First-principles data

Formula; Space group; Functional; Result; experiment
MgAl₂ZrO₆; P4/mmm; SevenNet-0 (machine-learned potential); "shear modulus (VRH average) 105.5 GPa; E_Hill 270.2 GPa; elastic stiffness constant C11 387.1 GPa; elastic stiffness constant C12 115.8 GPa; elastic stiffness constant C13 124.1 GPa; elastic stiffness constant C33 351.6 GPa"; -
Al6N3P2As; P3m1; MACE-MPA-0 (machine-learned potential); "shear modulus (VRH average) 43.92 GPa; E_Hill 116.7 GPa; elastic stiffness constant C11 156.8 GPa; elastic stiffness constant C12 82.00 GPa; elastic stiffness constant C13 82.45 GPa; elastic stiffness constant C33 223.7 GPa"; -
body-centered cubic lithium; -; SevenNet-0 (machine-learned potential); "shear modulus (VRH average) 5.07 GPa; E_Hill 13.88 GPa; elastic stiffness constant C11 20.18 GPa; elastic stiffness constant C12 16.42 GPa; elastic stiffness constant C44 9.58 GPa; isotropic Poisson ratio (VRH) 0.369"; shear modulus 4.2 GPa (β (bcc, A2)), Young's modulus 11.7 GPa (bcc), C11 13.5 GPa (cubic, single crystal, 298 K, adiabatic), C12 11.3 GPa (single crystal), C44 10.8 GPa (bcc, 78 K), Poisson's ratio 0.362 (bcc, 298 K, annealed)
Ca₂AsCl; P3m1; LDA; "shear modulus (VRH average) 10.76 GPa; E_Hill 29.63 GPa; elastic stiffness constant C11 68.33 GPa; elastic stiffness constant C12 23.10 GPa; elastic stiffness constant C13 26.01 GPa"; -